crystal  symmetry  system  expt.  method  remark  result
trigonal RuCo  P3m1  -2% (0001) biaxial strain  -  DFT (PBEsol)  -  volume per atom 11.6 Å3/atom
alpha-WSi2  -  -  volume 13.48 Å³/atom (diffraction)  PET-MAD-S 1.6 (machine-learned potential)  -  volume per atom 13.3 Å3/atom
trigonal ordered Ge0.75Si1.25C  P3m1  under 3 GPa pressure  -  GFN1-xTB (tight binding)  -  density of states within about 0.4 eV of the Fermi energy 0.279 states/eV per atom
trigonal B2NP  P3m1  -  -  PET-OMat-S (machine-learned potential)  -  volume per atom 8.8 Å3/atom
hexagonal YCuOS  P-6m2  -  -  SevenNet-l3i5 (machine-learned potential)  -  volume per atom 21.3 Å3/atom
MnZn  Pm-3m  -  -  DFT (r2SCAN)  -  net magnetization 1.86 μ_B/atom
trigonal AlB2N3  P3m1  -  -  DFT (LDA)  doubtful: it includes the strain energy of another functional's geometry  formation energy -0.98 eV atom⁻¹
HfPtNi2Si4  Pm  -  -  PET-OMat-S (machine-learned potential)  -  bulk elastic modulus 150 GPa
orthorhombic MnCoPtNi  Pmmm  +3% (001) biaxial strain  -  DFT (LDA)  -  net magnetization 1.02 μ_B/atom
monoclinic ordered GeS0.5Se0.25Te0.25  Pm  -1% (001) biaxial strain  -  PBE0@PBE  -  calculated bandgap 1.39 eV
rhombohedral ordered In0.5Ga0.5AlO3  R3  +2% (0001) biaxial strain  -  SevenNet-l3i5+D3(BJ) (machine-learned potential)  -  strain energy per atom 10.93 meV atom⁻¹; average in-plane stress (σxx + σyy)/2 (tensile > 0) 8.617 GPa
InBi  Pmmn  -3% biaxial strain in the (001) plane  -  DFT (PBEsol)  -  longest In bond length in the first coordination shell 3.526 Å; ε⊥ (normal to the (001) plane) 4.612 %